When tetragonal AgCuPd4Fe2 (space group P4/mmm) (superlattice, 1/1 stacking) is calculated with v2-sregTM, the net magnetic moment μ is 0.89 μB per atom. We ran PET-OMat-S (machine-learned potential) on hexagonal CoCrGe (space group P63/mmc) and found that its mean atomic volume is 12.2 Å³ per atom. Measurements on it find a volume of 12.43 Å³/atom (300 K, diffraction).